DFT results

When UAl3 (space group Pm-3m) is calculated with rev-vdW-DF2, the formation enthalpy is -0.13 eV per atom. Measurements on it find a formation enthalpy of -105 kJ/mol (give or take 0.024, at 293 K, by solution calorimetry). When BaPdI₄O₁₂ (space group P1, no. 1) is calculated with vdW-DF-cx, the average volume per atom is 15.9 Å³ per atom. As measured, BaPdI4O12 (P1) has a volume of 16.60 Å³/atom (293 K, diffraction). When B3 MgS (on the r2SCAN structure) is calculated with r2SCANh, the theoretical E_g (direct) is 4.72 eV. When alpha-SnSe is calculated with optB88-vdW, the bulk modulus B is 28 GPa. When it is measured, the bulk modulus is 31.1 GPa (alpha-SnSe, GeS type, orthorhombic Pnma, synchrotron powder XRD in DAC). We ran G0W0@HSE06 on rock-salt BaTe (space group Fm3̄m, no. 225) (on the r2SCAN+rVV10 structure) and found that its theoretical E_g (direct) is 3.59 eV. When perovskite ZrBaS₃ (space group Pnma, no. 62) (on the r2SCAN+rVV10 structure) is calculated with HISS, the theoretical E_g is 2.24 eV. Experiment gives ZrBaS3 (Pnma) a band gap of 1.85 eV (distorted perovskite, ceramic, optical measurement). When natisite-type TiLi₂GeO₅ (on the r2SCAN structure) is calculated with r2SCAN with independent particles and r2SCAN's gap, the electronic contribution to the dielectric constant is 3.73. We ran HSEsol on CrK₂O₄ (space group Pnma, no. 62) and found that its unit cell dimension a is 7.573 angstrom, its b is 5.830 angstrom and its length of lattice vector c is 10.304 angstrom. As measured, it has a = 5.92 Å (oP28, on the paper's own axes). We ran HSEsol on chalcopyrite AlCuSe₂ (space group I4̄2d, no. 122) and found that its formation enthalpy is -0.81 eV per atom. When SnZr₂C MAX phase is calculated with r2SCANh, the shear modulus (isotropic average) is 87.3 GPa, the isotropic Young's modulus is 216 GPa, the isotropic Poisson ratio ν is 0.239, the C11 is 242 GPa, the C12 is 70.5 GPa and the C13 is 93.9 GPa. In the lab, SnZr2C (P63/mmc) shows a Young's modulus of 178 GPa. When corundum-type Mg4Ta2O9 (space group P-3c1) is calculated with hybrid DFT (HSE06), the static relative permittivity is 12.1. Measurements on Mg4Ta2O9 (P-3c1) find a static permittivity of 14 (ceramic, at microwave frequency, sintered at 1200 C). We ran DFT (LDA) on PtTe (space group R3̄m, no. 166) and found that its formation enthalpy is -0.34 eV per atom.